{"compound": "CaH2Se2", "space_group": "P-3m1", "method": "r2SCAN+rVV10", "bulk modulus [GPa]": 18}
{"compound": "intermetallic ZrAg5", "space_group": "P4/mmm", "method": "MACE-MPA-0 (machine-learned potential)", "bulk modulus [GPa]": 86}
{"compound": "MgPb4Se4Te", "space_group": "R3m", "method": "GFN1-xTB (tight binding)", "bulk modulus [GPa]": 75}
{"compound": "Sc2TaMn", "space_group": "Imm2", "method": "DFT (PBEsol)", "bulk modulus [GPa]": 108}
{"compound": "ordered Hg0.5Zn0.5S0.25Te0.75", "space_group": "R3m", "method": "PET-OMAD-S (machine-learned potential)", "bulk modulus [GPa]": 46}
{"compound": "SrIn2CdCl6 (strontium indium cadmium chloride)", "space_group": "R3", "method": "DFT (r2SCAN)", "bulk modulus [GPa]": 22}
{"compound": "Nb2Ir2GaBi", "space_group": "I-42d", "method": "DFT (PBEsol)", "bulk modulus [GPa]": 179}
{"compound": "intermetallic Mg4Au3In", "space_group": "P4/mmm", "method": "PET-OMat-S (machine-learned potential)", "bulk modulus [GPa]": 69}
{"compound": "PdGe3P4", "space_group": "I-42m", "method": "SevenNet-l3i5 (machine-learned potential)", "bulk modulus [GPa]": 79}
{"compound": "YIn3C3 (yttrium indium carbide)", "space_group": "P63/mmc", "method": "PET-OMat-S (machine-learned potential)", "bulk modulus [GPa]": 106}
{"compound": "Sr2ZnPBi", "space_group": "P21/m", "method": "MACE-MPA-0 (machine-learned potential)", "bulk modulus [GPa]": 31}
{"compound": "intermetallic Ti5NbRu6", "space_group": "Immm", "method": "DFT (PBEsol)", "bulk modulus [GPa]": 238}
{"compound": "ScZr2As (scandium zirconium arsenide)", "space_group": "Cmcm", "method": "DFT (r2SCAN)", "bulk modulus [GPa]": 101}
{"compound": "Ta2W4C3N3", "space_group": "P3m1", "method": "PET-OMat-S (machine-learned potential)", "bulk modulus [GPa]": 348}
{"compound": "intermetallic HfPdAg", "space_group": "I4mm", "method": "DFT (PBEsol)", "bulk modulus [GPa]": 160}
{"compound": "Li2CaY3S6", "space_group": "C2/m", "method": "DFT (r2SCAN)", "bulk modulus [GPa]": 60}
{"compound": "CsCl-type PuTe", "method": "DFT-LDA", "bulk modulus [GPa]": 77, "experiment": "PuTe (Fm-3m): bulk modulus 34 GPa (high-pressure X-ray diffraction)"}
{"compound": "CsBiTe2 (cesium bismuth telluride)", "space_group": "R3m", "method": "PET-MAD-S 1.6 (machine-learned potential)", "bulk modulus [GPa]": 25}
{"compound": "intermetallic Pt2Co4Pd", "space_group": "R3m", "method": "EAM (force field)", "bulk modulus [GPa]": 203}
{"compound": "intermetallic FeCoPdNi", "space_group": "P2/m", "method": "EAM (force field)", "bulk modulus [GPa]": 156}
{"compound": "intermetallic RePd12", "space_group": "Im-3", "method": "PET-OMat-S (machine-learned potential)", "bulk modulus [GPa]": 160}
{"compound": "CaAuO2", "space_group": "Cmmm", "method": "GAM", "bulk modulus [GPa]": 92}
{"compound": "Sn13C (tin carbide)", "space_group": "I-4m2", "method": "PET-OMat-S (machine-learned potential)", "bulk modulus [GPa]": 39}
{"compound": "Mg3CdZnSeTe4", "space_group": "Cm", "method": "DFT (r2SCAN)", "bulk modulus [GPa]": 41}